Q: What does DFT (LDA) give for ordered K0.5Rb0.5O (Imm2)?
A: The formation energy from the elements is -1.50 eV/atom.

Task: estimate the PET-OMat-S (machine-learned potential) result for HfMo5Ga2 (P-4m2).
Answer: formation energy from the elements -0.13 eV/atom

Task: estimate the HSE12s result for Sr2Ag2Al (Immm).
Answer: average volume per atom 28.1 Å3/atom

Task: estimate the PET-OMat-S (machine-learned potential) result for Mn4Pd4BiSb3 (P-43m).
Answer: incompressibility 91 GPa

Experimentally, ZnHOF (Pna21) has an optical gap of 3.6 eV (298 K, direct transition assumed in Tauc analysis, UV-Vis Tauc plot).
Task: estimate the evGW0@r²SCAN result for ZnHOF (R3m) (started as Cm).
Answer: computed E_gap 6.61 eV

Q: What does optB88-vdW give for ordered TiTaSi0.25Ge0.75 (Amm2) ((100) in-plane biaxial strain of +2.4%)?
A: The DOS near E_F (about ±0.4 eV) is 0.645 states/eV per atom.

Task: estimate the DFT (r2SCAN) result for Ga2AlN3 (I-4m2) (-1.6% uniaxial strain along [110]).
Answer: average volume per atom 11.0 Å3/atom

Q: What does DFT (LDA) give for In2SiSTe2 (P3m1) (remark: doubtful: it relaxed to a cell whose proportions differ from the given one's by over 8%)?
A: The average volume per atom is 24.4 Å3/atom.

Task: estimate the PET-OMAD-S (machine-learned potential) result for PbSi2Ge3 (P3m1).
Answer: lowest zone-centre optic mode frequency (negative when imaginary) 21.56 1/cm

Q: What does DFT (PBEsol) give for Sr2Cu3AgTe4 (C222)?
A: The highest Gamma-point phonon wavenumber of the calculated cell is 159.8 1/cm.

Task: estimate the PET-MAD-S 1.6 (machine-learned potential) result for SrGeSSe (P4/mmm).
Answer: average volume per atom 25.8 Å3/atom

Task: estimate the DFT (r2SCAN) result for LaYSbSe (P2/m).
Answer: DOS near E_F (about ±0.4 eV) 0.420 states/eV per atom, highest Gamma-point phonon wavenumber of the calculated cell 180.1 1/cm and mixing energy relative to La2SbSe and Y2SbSe in the R-3m structure 36.91 meV per atom

Experiment gives Nb3B4 (Immm) a volume of 10.97 Å³/atom (diffraction).
Task: estimate the DFT (PBEsol) result for Nb3B4 (Immm).
Answer: average volume per atom 10.3 Å3/atom

Q: What does DFT (PBEsol) give for YCu4Al2 (I4/mmm)?
A: The incompressibility is 121 GPa.

Q: What does DFT (PBEsol) give for Mg2Pt4Zn2B (I4/mmm) (remark: without LO-TO splitting)?
A: The highest Γ-point phonon frequency is 682 1/cm.

Task: estimate the PBEsol+D3(BJ) result for BaSrCa2Li (P4/mmm).
Answer: formation energy from the elements 0.16 eV/atom

Task: estimate the rVV10 result for Hf3S4Te2 (C2/m).
Answer: DOS near E_F (about ±0.2 eV) 0.155 states/eV per atom, modulus of rigidity (Hill average) 19.33 GPa, Young's modulus E in the Hill approximation 47.38 GPa and Poisson's ratio (Hill) 0.226

Task: estimate the r²SCAN+D3(BJ) result for Hf2TiTe6 (P-3m1) ((0001) in-plane biaxial strain of -1%).
Answer: lattice parameter along the a axis 3.870 Å, c-axis length 20.13 Å, crystallographic density D_x 7.444 g cm⁻³, avg. NN distance r_NN 2.834 Å, shortest bond length from Te to its first coordination sphere 2.781 Å and distance from tellurium to the furthest atom in its first coordination sphere 2.861 Å

Task: estimate the hybrid DFT (HSE06) result for RuAu5 (Cmmm) (remark: doubtful: the cell isn't fully relaxed).
Answer: DOS near E_F (about ±0.2 eV) 0.324 states/eV per atom, spin polarisation near the Fermi level -30.95 % and largest local spin magnetic moment μ_spin 2.313 Bohr magnetons

Task: estimate the DFT (PBEsol) result for hexagonal trinickel nitride ((10-10) plane strained biaxially by +2.4%, remaining dimensions unchanged) (remark: without LO-TO splitting).
Answer: highest Γ-point phonon frequency 608 1/cm

Task: estimate the DFT (r2SCAN) result for In3Al2P3As2 (Imm2) (+1% biaxial strain in the (001) plane).
Answer: total energy per atom referenced to zero strain 1.544 meV per atom and mean biaxial stress (tension positive) 0.999 GPa

Q: What does hybrid DFT (HSE06) give for PdAl2 (Fm-3m)?
A: The average volume per atom is 17.1 Å3/atom.

Task: estimate the DFT (r2SCAN) result for MgScTiCSn (Pmmm) (+1.5% [010] uniaxial strain).
Answer: average volume per atom 17.0 Å3/atom

Task: estimate the PET-OMAD-S (machine-learned potential) result for Sr2WO5 (C2/c) ((001) in-plane biaxial strain of +1.2%).
Answer: average volume per atom 14.7 Å3/atom